GGA-PBEsol run on rock-salt InSe finished: length of lattice vector a = 5.804 Å, mass per unit volume = 6.582 g cm⁻³, average nearest-neighbor distance = 2.902 Å, average distance from Se to its 6 nearest neighbors = 2.902 Å [experiment: InSe (phase not stated): density = 5.55 g/cm³]
GGA-PBE run on Co1 Fe1 Ni1 [P3m1] finished: length of lattice vector a = 2.501 Å, cell length c = 6.204 Å
GGA-PBEsol run on Br4 Pa1 [I4_1/amd] finished: length of lattice vector a = 8.757 Å, cell length c = 7.931 Å [experiment: a = 8.824, c = 7.957 Å (diffraction)]
GGA-PBE run on thortveitite (Sc2Si2O7) [C2/m] finished: length of lattice vector a = 6.558 Å, lattice constant b = 8.590 Å, cell length c = 4.737 Å, mass per unit volume = 3.295 g cm⁻³, average nearest-neighbor distance = 1.724 Å, conventional unit-cell parameter β = 102.9 ° [experiment: a = 6.503, b = 8.498, c = 4.682 Å (structure refinement, on the paper's own axes), density = 3.3 g/cm³ (thortveitite)]
GGA-PBE run on Zr2FeCo3 [R-3m], Na substituting for Zr, 25% Na finished: length of lattice vector a = 4.984 Å, cell length c = 11.74 Å, average distance from the dopant site to its 16 nearest neighbors = 2.920 Å, atomic volume change ΔΩ/Ω0 = 0.470 %
GGA-PBE run on O6 Pb1 Sr1 Ti2 [P4mm], substitutional sodium on the strontium site (NaSr), substitution level 1/4 finished: length of lattice vector a = 3.814 Å, cell length c = 9.312 Å, average distance from the dopant site to its 12 nearest neighbors = 2.892 Å, atomic volume change ΔΩ/Ω0 = 7.304 %
GGA-PBE run on face-centered cubic Co finished: length of lattice vector a = 3.520 Å, mass per unit volume = 8.976 g cm⁻³, average nearest-neighbor distance = 2.489 Å, average distance from Co to its 12 nearest neighbors = 2.489 Å [experiment: a = 3.552 Å (α, fcc, phase stable above 400 C), density = 8.8 g/cm³ (fcc, 298 K)]
r²SCAN run on alpha-AgCuPO4 finished: length of lattice vector a = 7.790 Å, lattice constant b = 5.580 Å, cell length c = 7.603 Å
GGA-PBEsol run on As1 In2 N1 [P3m1] finished: length of lattice vector a = 3.864 Å, cell length c = 6.578 Å, mass per unit volume = 6.220 g cm⁻³, average nearest-neighbor distance = 2.290 Å, minimum nearest-neighbour distance = 2.161 Å
GGA-PBEsol run on MnP-type NiSi, substitutional germanium on the silicon site (GeSi), x_Ge = 12.5% finished: length of lattice vector a = 5.156 Å, lattice constant b = 3.341 Å, cell length c = 5.566 Å, average distance from the dopant site to its 8 nearest neighbors = 2.462 Å, atomic volume change ΔΩ/Ω0 = 1.440 %
GGA-PBEsol run on HgZnSSe [R3m] finished: length of lattice vector a = 4.033 Å, cell length c = 20.28 Å
GGA-PBE run on fcc Ag, iron on a lattice site (FeAg), x_Fe = 6.25% finished: length of lattice vector a = 4.129 Å, average distance from the dopant site to its 12 nearest neighbors = 2.888 Å, atomic volume change ΔΩ/Ω0 = -1.335 %